Calculated properties

| formula | symmetry | case | functional | remark | result | measured |
|---|---|---|---|---|---|---|
| KLaTi2O6 | P4/mmm | +3% uniaxial strain along [100] | DFT-LDA | - | unit-cell parameter c 7.687 Å; ρ_calc 5.256 g/cc; average nearest-neighbor distance ⟨dNN⟩ 2.080 Å; shortest K–neighbor distance in the first coordination shell 2.757 Å; maximum first-shell K–neighbour separation r_max 2.876 Å; mean transverse strain ε_trans -0.650 % | - |
| Ti3V2Si3 | P63/mcm | +1.5% biaxial strain in the (10-10) plane | r2SCAN meta-GGA | - | unit-cell parameter c 4.999 Å; ρ_calc 4.705 g/cc; average nearest-neighbor distance ⟨dNN⟩ 2.535 Å; shortest Ti–neighbor distance in the first coordination shell 2.536 Å; maximum first-shell Ti–neighbour separation r_max 3.181 Å; (10-10) out-of-plane strain -0.978 % | - |
| trirutile CoTa2O6 | - | -0.75% uniaxial deformation along [100] | DFT (PBEsol) | - | unit-cell parameter c 9.016 Å; ρ_calc 8.453 g/cc; average nearest-neighbor distance ⟨dNN⟩ 1.990 Å; shortest O–neighbor distance in the first coordination shell 1.972 Å; maximum first-shell O–neighbour separation r_max 2.077 Å; mean transverse strain ε_trans 0.285 % | unstrained CoTa2O6 (P42/mnm): a = 4.738, c = 9.176 Å (295 K, neutron powder diffraction) |
| Mo2PTe2 | R-3m, No. 166 | - | PBE+D3(BJ) | doubtful | unit-cell parameter c 26.08 Å | - |
| PbTiO2S | Pmm2 | - | DFT (PBEsol) | doubtful | unit-cell parameter c 4.358 Å | - |
| rhombohedral Sb | R-3m, No. 166 | -1.2% uniaxial deformation along [0001] | DFT (PBE) | doubtful | unit-cell parameter c 11.31 Å | unstrained Sb (A7, R-3m): a = 4.307, c = 11.273 Å (299 K) |
| Zn3InAlO6 | R3m, No. 160 | -1.2% uniaxial deformation along [1-100] | DFT (PBEsol) | - | unit-cell parameter c 41.49 Å; ρ_calc 5.723 g/cc; average nearest-neighbor distance ⟨dNN⟩ 1.951 Å; shortest O–neighbor distance in the first coordination shell 1.868 Å; maximum first-shell O–neighbour separation r_max 2.182 Å; mean transverse strain ε_trans 0.410 % | - |
| CsPbCl2Br | P4/mmm | +2.4% biaxial strain in the (100) plane | DFT (PBE) | - | unit-cell parameter c 6.177 Å; ρ_calc 3.947 g/cc; average nearest-neighbor distance ⟨dNN⟩ 3.162 Å; shortest Cs–neighbor distance in the first coordination shell 4.090 Å; maximum first-shell Cs–neighbour separation r_max 4.262 Å; (100) out-of-plane strain -0.719 % | - |